Simulation summary

Hf2ZrCo (Cmc21), uniaxial strain ε = -1.6% along [100]
functional: PET-MAD-S 1.6 (machine-learned potential)
volume per atom: 19.2 A^3/atom

Fe2Cu4SeS3 (Cm)
functional: r2SCAN meta-GGA
volume per atom: 13.7 A^3/atom

tetrafluorogermane (C2/c)
functional: r2SCAN+D3(BJ)
remark: doubtful: two programs disagree under rev-vdW-DF2
volume per atom: 13.5 A^3/atom
expt.: GeF4 (I-43m): volume 16.50 Å³/atom (diffraction)

Hf2SnSiO8 (Cmm2)
functional: MACE-MPA-0 (machine-learned potential)
volume per atom: 11.4 A^3/atom

Sn2GeSi (I-42d)
functional: SevenNet-0 (machine-learned potential)
volume per atom: 28.7 A^3/atom

Cr7Pt (I4/mmm)
functional: DFT (PBEsol)
remark: doubtful
volume per atom: 11.9 A^3/atom

scheelite-type lutetium vanadate, uniaxial strain ε = +1.6% along [100]
functional: DFT (PBEsol)
volume per atom: 11.3 A^3/atom
expt.: unstrained LuVO4 (I41/amd): volume 12.80 Å³/atom (298 K, diffraction)

CoCu3 (Pm-3m)
functional: r2SCAN meta-GGA
volume per atom: 11.6 A^3/atom

B2 MnPd (Pm-3m), -3% (111) biaxial strain
functional: WC
remark: not the ground state
volume per atom: 14.0 A^3/atom
expt.: unstrained MnPd (Pm-3m): volume 15.63 Å³/atom (diffraction)

C3H6N8 (P-1)
functional: PET-OMat-S+D3(BJ) (machine-learned potential)
volume per atom: 8.7 A^3/atom
expt.: volume 8.57 Å³/atom (150 K, diffraction)

Zn3SeTe2 (C222), +1.5% (001) biaxial strain
functional: HSE06 hybrid DFT
volume per atom: 24.7 A^3/atom

In4Al3Sb7 (R3m), +3% (0001) biaxial strain
functional: MACE-MPA-0 (machine-learned potential)
volume per atom: 34.8 A^3/atom

AuSbAs (P213)
functional: SOGGA
volume per atom: 21.9 A^3/atom

Sc3CoSn3Ge2 (P-62m)
functional: PET-OMat-S (machine-learned potential)
volume per atom: 20.1 A^3/atom

IrNi11 (P-62m)
functional: DFT (PBEsol)
volume per atom: 10.8 A^3/atom

Cd5Mg2Te7 (R3m), -1.6% uniaxial strain along [0001]
functional: PET-OMat-S (machine-learned potential)
volume per atom: 35.6 A^3/atom

Mn3Fe7Ni2Pd2 (P4mm)
functional: DFT (PBEsol)
remark: doubtful
volume per atom: 11.3 A^3/atom

Hf2Co3Ni4 (C2/m)
functional: DFT (PBEsol)
volume per atom: 12.2 A^3/atom

silver thioaluminate (Pna21), uniaxial strain ε = -1.5% along [001]
functional: DFT (PBEsol)
volume per atom: 20.6 A^3/atom
expt.: unstrained AgAlS2 (P3m1): volume 18.14 Å³/atom (diffraction)

La2LuScO6 (P-6m2)
functional: DFT (PBEsol)
volume per atom: 19.0 A^3/atom

WRh2Al (P4/mmm), -1% (100) biaxial strain
functional: SCAN
volume per atom: 13.4 A^3/atom

Cu2ZnGaTe4 (I-4), uniaxial strain ε = -0.5% along [100]
functional: SevenNet-l3i5 (machine-learned potential)
volume per atom: 27.9 A^3/atom

CrMn2 (Fd-3m)
functional: DFT (PBEsol)
volume per atom: 10.9 A^3/atom

CoCuAl (I4mm), at 8 GPa
functional: N12
volume per atom: 11.0 A^3/atom